Cs$_2$SeBr$_6$ (Fm$\bar{3}$m, #225), +0.5% biaxial strain in the (001) plane by PBE -> energy relative to the unstrained cell 0.118 meV/atom, mean in-plane stress, positive in tension 0.105 GPa
W$_3$MoO$_{12}$ (Pmm2, #25), -1.2% uniaxial strain along [010] by PET-OMAD-S (machine-learned potential) -> energy relative to the unstrained cell 1.277 meV/atom, uniaxial stress, positive in tension -2.367 GPa
TaNbP$_2$ (Cm, #8) by PET-OMat-S (machine-learned potential) -> volume 16.0 Å³ per atom
Ba$_3$In$_2$O$_6$ (I4/mmm, #139), -1.2% uniaxial strain along [001] by MACE-MPA-0 (machine-learned potential) -> volume 18.0 Å³ per atom; vs measured: unstrained Ba3In2O6 (I4/mmm): volume 17.33 Å³/atom (diffraction)
VCoNiSi3 (R3m) by PET-OMat-S (machine-learned potential) -> formation energy -0.43 eV per atom
WMo6 (Fmmm) by PET-OMat-S (machine-learned potential) -> bulk modulus 253 GPa
monoclinic RbTaO$_3$ by PBEsol -> volume 16.5 Å³ per atom; vs measured: volume 16.53 Å³/atom (diffraction)
MoReS4, sheet, -0.5% uniaxial strain in its plane, at right angles to a shortest lattice vector by PBE -> lattice constant a 3.145 Å, lattice constant b 5.535 Å, mean distance to the nearest neighbour 2.396 Å, height between the outermost atoms 3.274 Å, shortest distance from S to its first shell of neighbours 2.380 Å, longest distance from S to its first shell of neighbours 2.460 Å